Simulation summary

At the mTASK level, Sc2Te3 in P21/m (remark: doubtful) shows a mean electron effective mass of 0.70 m_e.
At the DFT (PBEsol) level, CaAuAl in P6̄2m, No. 189 shows a bulk modulus of 73 GPa.
At the rev-vdW-DF2 level, FrCdCl₃ in P6₃/mmc, No. 194 shows a mean electron effective mass of 0.37 m_e.
At the PET-OMAD-S (machine-learned potential) level, hcp Ru in P63/mmc (-1.5% uniaxial strain along [11-20]) shows a volume of 13.2 Å³/atom. As measured, unstrained Ru (P63/mmc) has a volume of 13.55 Å³/atom (diffraction).
According to rVV10+SOC, Ga₃AlP₂Sb₂ in Cmm2, No. 35 (uniaxial [001] strain of +4.5%, laterally clamped) (remark: without LO-TO splitting) has a highest zone-center phonon frequency of 342 cm-1.
At the PET-MAD-S 1.6 (machine-learned potential) level, Mg2Sn2P3As in C2 (+1.5% biaxial strain in the (001) plane) (remark: without LO-TO splitting) shows a highest zone-center phonon frequency of 342 cm-1.
According to r2SCAN meta-GGA, MgZn₃S₄ in P4̄3m, No. 215 has a mean electronic relative permittivity of 4.967, a long-wavelength refractive index (mean over directions) of 2.229 and a birefringence (extraordinary less ordinary index) of 0.000.
According to HSE06 hybrid DFT, Mg₃ZnO₂S₂ in C2, No. 5 has a theoretical band gap of 3.46 eV.
At the r2SCAN meta-GGA level, VPbO₂ in R3̄m, No. 166 (under uniaxial strain of +1% in the [112̄0] direction) shows a net magnetic moment of 0.45 μB/atom.
At the DFT (PBEsol) level, MgZnO₂ in Cmmm, No. 65 (biaxial ε_∥ = +0.75%, (001) plane) (remark: without LO-TO splitting) shows a highest zone-center phonon frequency of 586 cm-1.
According to MACE-MPA-0 (machine-learned potential), Ti₅Ir₃ in P4/mmm, No. 123 has a formation energy of -0.75 eV/atom.
At the DFT (PBEsol) level, Na2PbGeSe4 in Cm shows a formation energy of -0.68 eV/atom.
At the WC level, HfMoGa in Imma, No. 74 shows a density of states within about 0.2 eV of the Fermi level of 0.708 states/eV per atom.
At the r2SCAN meta-GGA level, SnHgTeSe in Cm shows a mean distance from the Sn site to its 4 nearest neighbours of 2.934 Å.
At the DFT (PBEsol) level, SrCaZnAs₂ in Cmc2₁, No. 36 shows a volume of 24.3 Å³/atom.
At the HSE12s+SOC level, Ba₃SnS₄ in Pmm2, No. 25 shows a theoretical band gap of 1.25 eV.
According to SCAN, Ba₆In₂ON in Fm3̄m, No. 225 has a formation energy of -1.02 eV/atom.
At the HISS level, CoAgTe4 in P2/m (at 1 GPa) (remark: without LO-TO splitting) shows a highest zone-center phonon frequency of 266 cm-1.
According to r2SCAN meta-GGA, gamma''-NbNi3 in I4/mmm (-0.5% uniaxial strain along [110]) has a volume of 12.0 Å³/atom. Experiment gives unstrained NbNi3 (I4/mmm) a volume of 12.14 Å³/atom (diffraction).
According to DFT (PBEsol), MgSnPAs in I2₁2₁2₁, No. 24 has a formation energy of -0.28 eV/atom.
According to HSEsol, Mg₂Rh₂P in P4/mbm, No. 127 has a theoretical band gap of 0.00 eV.
According to MACE-MPA-0+D3(BJ) (machine-learned potential), Ta₃NbCo₄Ge₄ in P4̄3m, No. 215 (uniaxial [110] strain of +1%, laterally clamped) has a lowest optical phonon at the zone centre (negative if imaginary) of 100.3 cm⁻¹.
According to HSE06 hybrid DFT, Co₃NiRu₄ in Im3̄m, No. 229 has a theoretical band gap of 0.00 eV.
At the PBEsol+SOC level, Bi3FeO in Pm-3m (remark: not the ground state; doubtful) shows a net magnetic moment of 0.56 μB/atom.
At the r2SCAN meta-GGA level, AgTaCl₆ in R3̄, No. 148 (biaxial ε_∥ = +0.75%, (0001) plane) (remark: without LO-TO splitting) shows a highest zone-center phonon frequency of 376 cm-1.
At the DFT (PBEsol) level, Al₅P₄Sb in I4̄, No. 82 shows a hole mass (harmonic mean over directions) of 0.328 m_e, a shear modulus (Hill average) of 41.58 GPa, a Young's modulus (Hill average) of 106.0 GPa, an elastic constant C11 of 125.3 GPa, an elastic constant C12 of 50.49 GPa and an elastic constant C13 of 59.76 GPa.
At the HSE06 hybrid DFT level, ilmenite CdSnO3 in R-3 (+2.4% biaxial strain in the (10-10) plane) shows a theoretical band gap of 2.62 eV. Experiment gives unstrained CdSnO3 (ilmenite, R-3) a band gap of 3.07 eV.
At the HISS level, WMoRu3Ag3 in Amm2 (on the lattice of WMoRu3Ir3) shows a density of states within about 0.2 eV of the Fermi level of 0.375 states/eV per atom.
At the DFT (PBEsol) level, SnGe7C2 in I-4m2 (+1% biaxial strain in the (100) plane) shows a volume of 19.2 Å³/atom.
According to DFT (PBEsol), chalcopyrite BeSiAs₂ in I4̄2d, No. 122 (remark: doubtful) has a static dielectric constant of 11.9.
According to r²SCAN+rVV10, beta-PbO2 in P42/mnm (+0.75% uniaxial strain along [100]) has an energy relative to the unstrained cell of 0.082 meV/atom and a uniaxial stress, positive in tension of 0.364 GPa.
At the SevenNet-l3i5 (machine-learned potential) level, MnFe₃ in Pm3̄n, No. 223 shows a bulk modulus of 205 GPa.